Simulation summary

TlCdRhF6 (thallium cadmium rhodium fluoride) (space group #149); rMS-RPBEl; mean atomic volume: 19.8 Å³ per atom
LiRbSeO4 (space group #216); PBEsol; mean atomic volume: 19.0 Å³ per atom
MgCd3S4 (space group R3m), -4.5% biaxial strain in the (10-10) plane; HISS; mean atomic volume: 23.3 Å³ per atom
ordered Ga0.5Al0.5P (space group #115), at p = 6 GPa; PET-MAD-S 1.6 (machine-learned potential); mean atomic volume: 19.1 Å³ per atom
ScZn3InO6 (space group R3m); r2SCAN; mean atomic volume: 12.4 Å³ per atom
CaMg2Sb2 (space group P-3m1), +3% biaxial strain in the (0001) plane; LDA; mean atomic volume: 27.7 Å³ per atom [measured: unstrained CaMg2Sb2 (P-3m1): volume = 28.51 Å³/atom (diffraction)]
Ta2VC (tantalum vanadium carbide) (space group #194); HSE06; mean atomic volume: 14.0 Å³ per atom
MoSi2-type Au2Al (space group I4/mmm), -0.8% uniaxial strain along [110]; PET-OMat-S (machine-learned potential); mean atomic volume: 16.7 Å³ per atom
ordered Cd0.25Zn0.75S0.75Se0.25 (space group #160); LDA; mean atomic volume: 20.8 Å³ per atom
Ir4SeS3F4 (space group #160); vdW-DF3-opt1; mean atomic volume: 16.1 Å³ per atom
3R-WS2 (space group #160), -1.2% (0001) biaxial strain; GFN1-xTB (tight binding) (remark: doubtful: it relaxed to a cell whose proportions differ from the given one's by over 8%); mean atomic volume: 16.6 Å³ per atom [measured: unstrained WS2 (R3m): volume = 17.74 Å³/atom (diffraction)]
ordered In0.25Ga0.25Al0.5P0.5Sb0.5 (space group #3), -1.2% (001) biaxial strain; HSE06; mean atomic volume: 25.5 Å³ per atom
chalcopyrite CuAlS2 (space group I-42d), +3% biaxial strain in the (110) plane; PET-OMAD-S (machine-learned potential); mean atomic volume: 18.7 Å³ per atom [measured: unstrained CuAlS2 (I-42d): volume = 18.38 Å³/atom (diffraction)]
Rb2SrCdCl6 (rubidium strontium cadmium chloride) (space group #225); MACE-MPA-0 (machine-learned potential); mean atomic volume: 32.9 Å³ per atom
W-Pd-Pt compound WPdPt (space group #63); PBEsol; mean atomic volume: 14.8 Å³ per atom
SrBiBS4 (space group C2/m); PBEsol; mean atomic volume: 22.2 Å³ per atom
AlLuBr2Cl4 (space group #1); HSE06+D3; mean atomic volume: 28.2 Å³ per atom
SiGeC3 (space group Cm); HSE12; mean atomic volume: 10.2 Å³ per atom
Nd3SrN (neodymium strontium nitride) (space group #221); HSE06 (remark: doubtful: the cells may be in different spin or electronic states, so their differences needn't come from the stated change); mean atomic volume: 28.6 Å³ per atom
ScHfP2 (scandium hafnium phosphide) (space group #166); TM; mean atomic volume: 17.8 Å³ per atom
TaAsO5 (space group #85); PBEsol; mean atomic volume: 12.4 Å³ per atom
TiHf2Se3S3 (space group #1), at p = 4.5 GPa; HSE06+D3(BJ); mean atomic volume: 19.8 Å³ per atom
Rh-Pt compound RhPt3 (space group #221); r2SCAN+rVV10; mean atomic volume: 14.7 Å³ per atom
Mg2PbI6 (space group C2/m); optPBE-vdW; mean atomic volume: 39.2 Å³ per atom